Computed values

[GGA-PBEsol] Y₆AsBi₃Sb₂ (No. 5): V/N = 28.5 A^3/atom
[r2SCAN meta-GGA] Pt4Pd3Sb (I4/mmm): V/N = 15.7 A^3/atom
[GGA-PBEsol] SnSi₃ (No. 115): V/N = 23.3 A^3/atom
[r2SCAN meta-GGA] In2Ga2SeS3 (Fmm2): V/N = 24.2 A^3/atom
[GGA-PBEsol] ZrTiO4 (Pmn21): V/N = 12.8 A^3/atom
[r2SCAN meta-GGA] PdCu5Zn6 (Cmmm): V/N = 12.7 A^3/atom
[EAM (force field)] Pd3Ni5 (Cmmm): V/N = 12.6 A^3/atom
[GGA-PBEsol] CaPt₂AlSi (No. 129): V/N = 17.7 A^3/atom
[MACE-MPA-0+D3(BJ) (machine-learned potential)] hexagonal LaBr₃: V/N = 30.5 A^3/atom; vs measured: volume 30.98 Å³/atom (diffraction)
[EAM (force field)] Fe₃Pt₄Ni₂ (No. 12): V/N = 12.4 A^3/atom
[CHGNet 0.3.0 (machine-learned potential)] Pb5SnS6 (C2/m): V/N = 26.9 A^3/atom
[rigid-ion Morse (force field)] MgZn₃O₄ (No. 139): V/N = 9.2 A^3/atom
[GGA-PBEsol] LaY₂BiTe₂ (No. 12): V/N = 30.4 A^3/atom
[r2SCAN meta-GGA] Al₂Ge₂O₇ (No. 14): V/N = 11.4 A^3/atom; vs measured: Al2Ge2O7 (C2/c): volume 11.39 Å³/atom (diffraction)
[GGA-PBEsol] Ti₂Se₃ (No. 167): V/N = 19.8 A^3/atom
[r2SCAN meta-GGA] Ba₅Ag (No. 123): V/N = 54.7 A^3/atom
[PET-OMAD-S (machine-learned potential)] SrCaMg₈Ge₆ (No. 139): V/N = 22.0 A^3/atom
[PET-MAD-S 1.6 (machine-learned potential)] BeZnSiGeAs₄ (No. 5): V/N = 20.7 A^3/atom
[MACE-MPA-0 (machine-learned potential)] CsAgS₃ (No. 15): V/N = 30.7 A^3/atom
[GGA-PBEsol] HfTi7Mo6 (Pm): V/N = 15.9 A^3/atom
[r2SCAN+rVV10] VNiGe (P21/m): V/N = 12.4 A^3/atom
[GGA-PBEsol] wolframite-type ScTaO₄: V/N = 11.6 A^3/atom
[PET-OMAD-S (machine-learned potential)] Zr₂Ru₃PdSi₃ (No. 38): V/N = 14.9 A^3/atom
[r2SCAN meta-GGA] Ir3Co4 (I4/mmm): V/N = 12.5 A^3/atom